{"formula": "MgZrSc5Sn", "sg": "Amm2", "xc": "r2SCAN", "volume per atom [Å3/atom]": 23.2}
{"formula": "A15 V3Ir", "sg": "Pm-3n", "case": "-2.4% biaxial strain in the (110) plane", "xc": "PBEsol", "volume per atom [Å3/atom]": 12.9, "observed": "unstrained V3Ir (Pm-3n): volume = 13.70 Å³/atom (diffraction)"}
{"formula": "NbMoRuIr5", "sg": "No. 25", "xc": "PBEsol", "volume per atom [Å3/atom]": 14.3}
{"formula": "SbNi2GaO6", "sg": "No. 146", "xc": "HSE06", "volume per atom [Å3/atom]": 10.3}
{"formula": "SnCd5S2Se4", "sg": "No. 12", "xc": "PET-MAD-S 1.6 (machine-learned potential)", "volume per atom [Å3/atom]": 22.7}
{"formula": "B6As5Sb", "sg": "No. 8", "case": "ε_biax = +2% in the (001) plane", "xc": "r2SCAN", "volume per atom [Å3/atom]": 14.9}
{"formula": "C10H8N2", "sg": "No. 14", "case": "ε_[001] = +1%, uniaxial", "xc": "rVV10", "volume per atom [Å3/atom]": 10.1, "observed": "unstrained C10H8N2 (P21/c): volume = 10.67 Å³/atom (100 K, diffraction)"}
{"formula": "Rb2KAg3Bi2", "sg": "No. 166", "xc": "PBEsol", "volume per atom [Å3/atom]": 32.9}